DFT results

Calculations on B₂NiO₄ in No. 15 with r2SCAN+U yield a ΔEf of -2.3 eV per atom. With DFT-r2SCAN, we obtain for Mn₅Nb₂Ti₃ in No. 38 a ΔEf of -0.1 eV per atom. With DFT-r2SCAN, we obtain for BiGaO3 in P21/m a ΔEf of -1.6 eV per atom. With r2SCANh, we obtain for BNaO₂ in No. 122 a ΔEf of -2.4 eV per atom. As measured, BNaO2 (R-3c) has a formation enthalpy of -977 kJ/mol, or -2.531 eV/atom (298 K). Calculations on AsNiO₄ in No. 14 with r2SCAN+U yield a ΔEf of -1.2 eV per atom. Calculations on Hf2O3 in P-4m2 with DFT-r2SCAN yield a ΔEf of -3.3 eV per atom. Calculations on FeO₅ScZn₂ in No. 6 with r2SCAN+U yield a ΔEf of -2.3 eV per atom. With DFT-r2SCAN, we obtain for Cr3ZnB in I4/mmm a ΔEf of 0.2 eV per atom. Calculations on IrMn₂Pt in No. 123 with DFT-r2SCAN yield a ΔEf of -0.6 eV per atom. With r2SCAN+U, we obtain for Cu₃Mn₂O₆Sb in No. 12 a ΔEf of -1.4 eV per atom. Calculations on As₃Cr₂In in No. 143 with r2SCAN+rVV10 yield a ΔEf of -0.2 eV per atom. With DFT-HSE06, we obtain for mcconnellite (CrCuO₂) a ΔEf of -1.7 eV per atom. In the lab, it shows a formation enthalpy of -670.8 kJ/mol (delafossite 3R, powder, 298 K, third-law analysis of literature emf data with measured heat capacity).